DFT results

compound & symmetry & lab value & method & cell volume per atom [Å³/atom] \\
\hline
Ni1 Pt1 Rh1 & Cm & - & r²SCAN & 13.4 \\
La2 O6 Rh1 Zn1 & R$\bar{3}$ & La2 O6 Rh1 Zn1 (P21/c): volume 12.50 Å³/atom (diffraction) & r²SCAN & 12.3 \\
BaNiAl9 & P63/mmc & - & r²SCAN & 18.5 \\
Ca2 Ga1 Ge1 & Amm2 & - & r²SCAN & 25.4 \\